First-principles data

DFT-PBEsol run on BaTiO3 (perovskite, 8 f.u.) with Ba-for-Ti substitution (×1) and O vacancy (×1), lowest arrangement found, stress-free, space group Cm, pseudocubic axes a ≤ b ≤ c (remark: not checked against measurements) finished: lattice constant a = 4.014 Å, lattice constant b = 4.014 Å, lattice constant c = 4.434 Å, volume per formula unit = 71.44 Å³, mean bond angle at the anions that join octahedra = 163.1 degrees, largest deviation of a cell angle from 90° = 0.5 degrees
DFT-PBEsol run on perovskite SrTiO3 with 1 La for Sr and 1 Al for Ti in 4 formula units, lowest arrangement found, stress-free, space group P1, pseudocubic axes a ≤ b ≤ c (remark: not checked against measurements) finished: lattice constant a = 3.845 Å, lattice constant b = 3.848 Å, lattice constant c = 3.886 Å, volume per formula unit = 57.50 Å³, mean bond angle at the anions that join octahedra = 169.9 degrees, largest deviation of a cell angle from 90° = 0.1 degrees
r2SCAN+rVV10 run on beryllium- and titanium-codoped wurtzite AlN, with 8.33% and 8.33% of cation sites occupied, respectively, stress-free, one quasi-random Al40Be4Ti4N48 cell (remark: not checked against measurements) finished: lattice constant a = 3.107 Å, lattice constant c = 4.929 Å
DFT-r2SCAN run on HfO2, polar orthorhombic Pca21 structure, O sublattice 3.12% vacant with no charge compensation, stress-free, Hf32O62 cell (remark: not checked against measurements) finished: lattice constant a = 5.245 Å, lattice constant b = 5.028 Å, lattice constant c = 5.042 Å
r2SCAN+rVV10 run on the 180° domain wall on (10-10) in wurtzite Zn0.833Mg0.167O, the zigzag inversion boundary IDB*, one random arrangement of 216 sites finished: lattice constant a (of a single domain) = 3.232 Å, lattice constant c (of a single domain) = 5.178 Å
DFT-PBEsol run on Pca2₁ Hf0.5Zr0.5O2 with 3.12% Mg on cation sites, compensated by vacancies on 1.56% of O sites, stress-free, one quasi-random Zr16Hf15MgO63 cell (remark: not checked against measurements) finished: lattice constant a = 5.234 Å, lattice constant b = 5.033 Å, lattice constant c = 5.068 Å
DFT-PBEsol run on polar orthorhombic (Pca21) HfO2 with Ti on 25% of the cation sites, stress-free, one quasi-random Hf24Ti8O64 cell (remark: not checked against measurements) finished: lattice constant a = 5.188 Å, lattice constant b = 4.938 Å, lattice constant c = 4.983 Å
DFT-PBEsol run on wz-AlN with a cation-site Lu concentration of 8.33%, (0001) film at -2% biaxial strain, one quasi-random Al44Lu4N48 cell (remark: not checked against measurements) finished: lattice constant a = 3.101 Å, lattice constant c = 5.089 Å
DFT-r2SCAN run on orthorhombic C2MoY (space group Pnma, no. 62), axes b < a < c finished: lattice constant a = 5.702 Å, lattice constant b = 3.396 Å, lattice constant c = 10.756 Å
r2SCAN+rVV10 run on layered hexagonal (held flat) Ga0.75Sc0.25N with Gd on 12.5% of the cation sites, stress-free, one quasi-random Ga30Sc12Gd6N48 cell (remark: not checked against measurements) finished: lattice constant a = 3.504 Å, lattice constant c = 4.661 Å
DFT-PBEsol run on layered hexagonal phase of ZnO with a calcium cation fraction of 4.17%, constrained to stay flat, stress-free, one quasi-random Zn46Ca2O48 cell (remark: not checked against measurements) finished: lattice constant a = 3.432 Å, lattice constant c = 4.494 Å
r2SCAN+rVV10 run on a (001) superlattice of perovskite SrTiO3 and SrHfO3, 1 and 1 cation planes in turn, stress-free, space group Pc, pseudocubic axes a ≤ b (remark: not checked against measurements; its symmetry isn't settled) finished: lattice constant a = 3.987 Å, lattice constant b = 3.987 Å, lattice constant c = 4.002 Å, volume per formula unit = 63.62 Å³, mean bond angle at the anions that join octahedra = 164.6 degrees, largest deviation of a cell angle from 90° = 0.1 degrees
r2SCAN+rVV10 run on Lu-doped zinc-blende Al0.83Sc0.17N (2.08% of cations replaced), stress-free, one quasi-random Al39Sc8LuN48 cell (remark: not checked against measurements) finished: lattice constant a = 4.463 Å
DFT-PBEsol run on layered hexagonal (held flat) GaN with Zn on 4.17% of the cation sites and O on 4.17% of the anion sites, stress-free, one quasi-random Ga46Zn2N46O2 cell (remark: not checked against measurements) finished: lattice constant a = 3.310 Å, lattice constant c = 4.725 Å
DFT (LDA) run on polar orthorhombic (Pca21) Hf0.5Zr0.5O2, stress-free, one quasi-random Hf16Zr16O64 cell finished: lattice constant a = 5.198 Å, lattice constant b = 4.997 Å, lattice constant c = 5.014 Å
DFT-r2SCAN run on Ca+Hf co-substituted rocksalt AlN (cation-site fractions: 16.7% Ca, 16.7% Hf), stress-free, one quasi-random Al32Ca8Hf8N48 cell (remark: not checked against measurements) finished: lattice constant a = 4.348 Å
DFT-r2SCAN run on cation-codoped polar orthorhombic HfO2 containing Lu (12.5% of cation sites) and Ta (12.5% of cation sites), stress-free, one quasi-random Hf24Lu4Ta4O64 cell (remark: not checked against measurements) finished: lattice constant a = 5.254 Å, lattice constant b = 5.037 Å, lattice constant c = 5.070 Å
DFT (LDA) run on w-AlN:Sc with Sc at 25% of cation sites, located in every other (0001) cation plane, stress-free, Al36Sc12N48 cell finished: lattice constant a = 3.194 Å, lattice constant c = 4.993 Å
RPBE run on B2 RhZn finished: lattice constant a = 3.046 Å; vs observed: a = 3.009 Å (X-ray diffraction)
DFT-PBEsol run on rock salt GaN with Y on 41.7% of the cation sites, stress-free, one quasi-random Ga28Y20N48 cell (remark: not checked against measurements) finished: lattice constant a = 4.595 Å
RPBE run on L12 LaPb3 (space group Pm-3m) finished: lattice constant a = 5.038 Å; vs observed: a = 4.905 Å
DFT-PBEsol run on perovskite SrTiO3 with 1 Hf for Ti in 4 formula units, (001) film at -2% biaxial strain, space group P4, pseudocubic axes a ≤ b (remark: not checked against measurements; for one orientation of the dopants) finished: lattice constant a = 3.863 Å, lattice constant b = 3.863 Å, lattice constant c = 4.032 Å, volume per formula unit = 60.17 Å³, mean bond angle at the anions that join octahedra = 167.4 degrees
DFT (LDA) run on polar o-ZrO2 with 12.5% of the cations replaced by Ti, (001) film at -2% biaxial strain, one quasi-random Zr28Ti4O64 cell (remark: not checked against measurements) finished: lattice constant a = 5.082 Å, lattice constant b = 4.872 Å, lattice constant c = 5.068 Å
DFT (LDA) run on Hf-doped wurtzite AlN with Hf on 6.25% of cation sites and charge-compensating vacancies on 2.08% of cation sites, (0001) film at 0% biaxial strain, one quasi-random Al44Hf3N48 cell (remark: not checked against measurements) finished: lattice constant a = 3.123 Å, lattice constant c = 4.961 Å
DFT-r2SCAN run on sodium- and gallium-codoped wurtzite ZnO, with 16.7% and 16.7% of cation sites occupied, respectively, stress-free, one quasi-random Zn32Na8Ga8O48 cell (remark: not checked against measurements) finished: lattice constant a = 3.285 Å, lattice constant c = 5.242 Å
DFT-r2SCAN run on rock salt Al0.75Sc0.25N with Ti on 12.5% of the cation sites and compensating vacancies on 4.17% of the cation sites, stress-free, one quasi-random Al28Sc12Ti6N48 cell (remark: not checked against measurements) finished: lattice constant a = 4.205 Å
DFT-r2SCAN run on Pca2₁ ZrO2 with 3.12% Ca on cation sites, compensated by vacancies on 1.56% of O sites, (111) film at 0% biaxial strain, one quasi-random Zr31CaO63 cell (remark: not checked against measurements) finished: lattice constant a = 5.288 Å, lattice constant b = 5.078 Å, lattice constant c = 5.116 Å
DFT-r2SCAN run on Pca2₁ Hf0.5Zr0.5O2 with 9.38% Zn on cation sites, compensated by vacancies on 4.69% of O sites, stress-free, one quasi-random Zr15Hf14Zn3O61 cell (remark: not checked against measurements) finished: lattice constant a = 5.223 Å, lattice constant b = 5.053 Å, lattice constant c = 5.088 Å
RPBE run on L12 Pt3Zr (space group Pm-3m, no. 221) finished: lattice constant a = 4.069 Å; vs observed: a = 3.99 Å
DFT-HSE06 run on Pca2₁ ZrO2 with 6.25% Nb on cation sites and 3.12% N on anion sites, stress-free, one quasi-random Zr30Nb2O62N2 cell (remark: not checked against measurements) finished: lattice constant a = 5.269 Å, lattice constant b = 5.046 Å, lattice constant c = 5.079 Å
DFT (LDA) run on zb-Al0.67Sc0.33N supercell with Zn substituted at 18.8% of the cation positions and 6.25% of the N positions emptied to compensate, stress-free, one quasi-random Al23Sc16Zn9N45 cell (remark: not checked against measurements) finished: lattice constant a = 4.556 Å
DFT-PBEsol run on wz-Al0.67Sc0.33N with a cation-site La concentration of 16.7%, (0001) film at +3% biaxial strain, one quasi-random Al24Sc16La8N48 cell (remark: not checked against measurements) finished: lattice constant a = 3.522 Å, lattice constant c = 4.928 Å